Calculated properties

When B2 FeAl is calculated with r2SCAN+D4, the formation energy is -0.2 eV atom⁻¹. In experiments on FeAl (Pm-3m), the formation enthalpy is -51.04 kJ/mol (298 K).
When Re2P in Pnma is calculated with HSE06+D3, the formation energy is -0.5 eV atom⁻¹.
When ThOS in P4/nmm is calculated with HSE06+D3, the formation energy is -3.3 eV atom⁻¹.
When lead chlorapatite (Pb5(PO4)3Cl) is calculated with r2SCAN+D3, the formation energy is -2.1 eV atom⁻¹.
When LuNiSi3 in Cmmm, No. 65 is calculated with revPBE, the formation energy is -0.6 eV atom⁻¹.
When γ-CuTi-type ZrAg is calculated with GGA-PBEsol, the formation energy is -0.2 eV atom⁻¹.
We ran optB88-vdW on LiClO4 in Pnma, No. 62 and found that its formation energy is -0.7 eV atom⁻¹. Measurements on it find a formation enthalpy of -381 kJ/mol (298.15 K, evaluated thermochemical table).
We ran GGA-PBEsol on BaHgSe2 in Pmc21 and found that its formation energy is -1.2 eV atom⁻¹.